Compound & Symmetry & System & experiment & Method & Remark & Highest Γ-point phonon frequency [1/cm] \\
\hline
intermetallic Mg3Y & Pm-3m, cubic & - & - & rev-vdW-DF2 & without LO-TO splitting & 225 \\
Pt3Pd3Ag3CdIn2 & Cmm2, orthorhombic & - & - & PBEsol & without LO-TO splitting & 194 \\
Ga3B4P7 & I-4m2, tetragonal & biaxially strained by -2% in the (100) plane & - & PBEsol & without LO-TO splitting & 718 \\
Rb2Sn2PSb & P3m1, trigonal & - & - & PBEsol & without LO-TO splitting & 263 \\
Ga3AlP2Sb2 & P3m1, trigonal & -1% strain applied along the [11-20] axis & - & PBEsol & without LO-TO splitting & 418 \\
LaHBr2 & R3m, rhombohedral & - & - & PET-MAD-S 1.6+D3(BJ) (machine-learned potential) & without LO-TO splitting & 928 \\
AgCuZnSiSe4 & I-4, tetragonal & - & - & HSE12 & without LO-TO splitting & 423 \\
ordered Mg0.4Cd0.6S & R-3m, rhombohedral & - & - & PBEsol & without LO-TO splitting & 356 \\
magnesium cadmium mercury telluride (MgCd2HgTe4) & Pm, monoclinic & at 6 GPa & - & r2SCAN & without LO-TO splitting & 304 \\
Bi4SOSe2Cl4 & Cm & +4.5% uniaxial strain along [001] & - & PET-OMat-S+D3(BJ) (machine-learned potential) & without LO-TO splitting & 446 \\
Cd4SSeTe2 & I-42m, tetragonal & - & - & r2SCAN & without LO-TO splitting & 246 \\
palladium lead bromide (PdPbBr6) & R-3m, rhombohedral & - & - & SevenNet-l3i5 (machine-learned potential) & without LO-TO splitting & 198 \\
nickel tungstate & P2/c, monoclinic & - & highest zone-centre phonon 890 cm⁻¹ (wolframite, monoclinic P2/c, powder, Raman spectroscopy) & r2SCAN & not the ground state; without LO-TO splitting & 876 \\
lead chloride & P2_1/m, monoclinic & +1.5% biaxial strain in (100), no Poisson relaxation & - & SevenNet-l3i5 (machine-learned potential) & without LO-TO splitting & 176 \\
ZnGaAlS2O2 & C2 & +1% biaxial strain in the (001) plane & - & r2SCAN & without LO-TO splitting & 695 \\
intermetallic ZrPdAl & P6_3/mmc, hexagonal & - & - & PET-OMat-S (machine-learned potential) & without LO-TO splitting & 280 \\